First-principles data

A15 Cr₃Ir by MS2 → atomic volume 12.7 Å^3/atom; vs experiment: volume = 12.85 Å³/atom (diffraction)
Pd₂ZrGa (Fm-3m, cubic) by vdW-DF3-opt2 → atomic volume 16.5 Å^3/atom